Simulation summary

CuAgBiF8 [Cm] / SevenNet-l3i5 (machine-learned potential) / atomic volume: 15.4 Å3/atom
carbon dioxide phase III, external pressure of 1 GPa / r2SCAN+D4 / atomic volume: 12.7 Å3/atom; vs lab value: CO2 (Pa-3) at ambient pressure: volume 14.82 Å³/atom (150 K, diffraction)
CrCs2F2I4 [I4/mmm, tetragonal] / PBEsol / atomic volume: 36.8 Å3/atom
BiAlO3 (bismuth aluminum oxide) [P21/m, monoclinic] / LDA / atomic volume: 12.7 Å3/atom
Fe2Ga2Ir2NbZr [P-4m2, tetragonal] / r2SCAN / atomic volume: 14.6 Å3/atom
Ta4Pd [I4/m] / BEEF-vdW / atomic volume: 17.8 Å3/atom
intermetallic NiCu3Al [I4mm, tetragonal], external pressure of 5 GPa / SG4 / atomic volume: 11.4 Å3/atom
intermetallic Nb5Mn4Cu [P4/mmm, tetragonal] / r2SCAN / atomic volume: 14.4 Å3/atom